- polar orthorhombic Hf0.5Zr0.5O2 whose cation sites are 12.5% Al and 6.25% Ce, with 3.12% of the O sites vacant to compensate, stress-free, Hf13Zr13Al4Ce2O62 SQS supercell, one configuration: LDA (remark: not checked against measurements) a-axis length 5.188 Å, b-axis lattice constant 4.958 Å, unit-cell dimension along the c axis 5.025 Å
- rocksalt GaN co-doped with 4.17% Mg on the cation sublattice and 4.17% O on the anion sublattice, stress-free, Ga46Mg2N46O2 SQS supercell, one configuration: GGA-PBEsol (remark: not checked against measurements) a-axis length 4.224 Å
- wurtzite AlN with Mg and Zr substituting for 12.5% and 12.5% of all cations, respectively, and occupying entire [0001] cation columns, no applied stress or strain, modeled with an Al36Mg6Zr6N48 cell: GGA-PBEsol (remark: not checked against measurements) a-axis length 3.218 Å, unit-cell dimension along the c axis 5.002 Å
- polar orthorhombic (Pca21) HfO2 with La on 12.5% of the cation sites, Ti on 6.25% of the cation sites and compensating vacancies on 3.12% of the O sites, stress-free, one quasi-random Hf26La4Ti2O62 cell: GGA-PBEsol (remark: not checked against measurements; the polar phase is strongly distorted) a-axis length 5.267 Å, b-axis lattice constant 5.113 Å, unit-cell dimension along the c axis 5.103 Å
- perovskite SrTiO3 with 4 Ba for Sr in 8 formula units, one quasi-random cell, (001) film at -3% biaxial strain, space group P42mc, pseudocubic axes a ≤ b: LDA (remark: not checked against measurements; for one orientation of the dopants) unit-cell dimension a 3.784 Å, b-axis length 3.784 Å, length of lattice vector c 4.083 Å, unit-cell volume per formula unit (V/Z) 58.46 Å^3, mean bridging-anion bond angle between neighbouring octahedra 169.9 deg
- Ge-substituted AlN in the zinc blende structure, 6.25% of cation sites, charge-balanced by empty cation sites (2.08% of cation sites), stress-free, Al44Ge3N48 SQS supercell, one configuration: r2SCAN+rVV10 (remark: not checked against measurements) a-axis length 4.371 Å
- zinc blende AlN with Sr on 16.7% of the cation sites and Sn on 16.7% of the cation sites, stress-free, one quasi-random Al32Sr8Sn8N48 cell: r2SCAN+rVV10 (remark: not checked against measurements) a-axis length 4.642 Å
- α′-Ag3In (Pm-3m): r²SCAN unit cell dimension a 4.1876 Å [expt.: a = 4.144 Å (diffraction)]